crystal, space group, system, method, result, observed
HfNaNbO6Pb, "F-43m, #216", -, PBEsol, formation energy from the elements -2.54 eV atom⁻¹, -
layered perovskite Nb2O7Sr2, "Cmc21, #36", -0.8% uniaxial strain along [001], PET-OMat-S (machine-learned potential), mean atomic volume 14.4 Å3/atom, unstrained Nb2O7Sr2 (Cmc21): volume 13.58 Å³/atom (diffraction)